| crystal | space group | case | method | remark | net spin moment [Bohr magnetons per atom] | observed |
|---|---|---|---|---|---|---|
| Fe₂Si | P6₃/mmc | - | BLYP | - | 1.04 | - |
| V4AlS8 | F-43m | - | PBEsol | - | 0.35 | - |
| BaSr₂Ru₃O₉ | P4/mmm | -1% biaxial strain parallel to (100) | PBEsol | doubtful | 0.15 | - |
| MnFe₂PtNi₈ | P4mm | - | PBE | - | 1.20 | - |
| SrMn₄CrO₇ | Cmc2₁ | - | PBE+U | - | 0.17 | - |
| antiperovskite Mn₃ZnC | Pm3̄m | - | PBE | - | 1.40 | saturation moment per atom = 0.948 μB (perovskite, ferromagnetic, per Mn atom) |
| NbMoO4 | Cmmm | on the lattice of NbTiO4 | LDA | - | 0.05 | - |
| NbWV₂O₈ | P2/m | +1.5% uniaxial deformation along [100] | PBEsol | - | 0.33 | - |
| TaMnRuAl | F4̄3m | - | WC | - | 0.21 | - |
| Ru6Ge2Si | P-6 | on the lattice of Pd6Ge2Si | PBE | - | 0.00 | - |
| MnAuZn₂ | P4/mmm | - | LDA (VWN) | - | 0.65 | - |
| KVF₅ | Pmc2₁ | - | PBE+U | - | 0.00 | - |
| HfVN₂ | P4/mmm | -3.6% strain along the [100] axis, no transverse cell relaxation | PBE | not the ground state | 0.32 | - |
| ordered PtReS₃.₅Se₀.₅ | P3m1 | - | PBE+D3(BJ) | - | 0.01 | - |
| NiBr₂ | R3̄m | ε_biax = +2.4% in the (0001) plane, all other strains zero | r²SCAN+rVV10 | - | 0.67 | - |
| KBaCrO₃ | Cmce | - | r2SCAN | - | 0.00 | - |
| Ni₃Fe₄ | C2/m | - | r2SCAN | - | 1.94 | - |
| Fe6CoPt | P4/mmm | -1% uniaxial strain along [110] | revPBE | - | 2.28 | - |
| ordered VS₁.₅Se₀.₅ | - | 2D form | LDA | - | 0.12 | - |
| L10 PtFe | P4/mmm | at 3 GPa | PBEsol | - | 0.00 | PtFe (P4/mmm) at ambient pressure: net moment = 1.7 μB/atom |
| VSnTe₄ | P3̄m1 | - | PBE | - | 0.00 | - |
| WVS₂Se₂ | P3m1 | - | vdW-DF2 | - | 0.15 | - |
| CrFe₄ | C2/m | +3.6% strain along the [001] axis, no transverse cell relaxation | PBEsol | doubtful | 1.65 | - |
| Fe | Im3̄m | - | LDA | - | 1.98 | saturation moment per atom = 2.2 μB (bulk) |
| Au₂CoSn | Fm3̄m | - | r2SCAN | - | 0.52 | - |
| RuCo3Si4 | R3 | +2% biaxial strain in the (0001) plane, other dimensions held | PBEsol | - | 0.11 | - |
| PrRu₃B₂ | P6/mmm | ε_biax = -3% in the (0001) plane, all other strains zero | PBEsol | - | 0.02 | - |
| DyFeCo₄ | P6̄m2 | +0.5% biaxial strain parallel to (0001) | PBEsol | - | 2.12 | - |
| Rb₂V₂Ga₂O₇ | Imm2 | - | PBE+U | - | 0.00 | - |
| Mn3FePd3Ni | Imm2 | -3% uniaxial strain along [100] | PBEsol | not the ground state | 1.97 | - |
| RhCoNi₂ | C2/m | - | r2SCAN | - | 1.07 | - |
| Mn₃Co₆Ga₂Sn | P3̄m1 | same cell size and shape as Mn₃Co₆Ga₂Ge | PBE | - | 1.10 | - |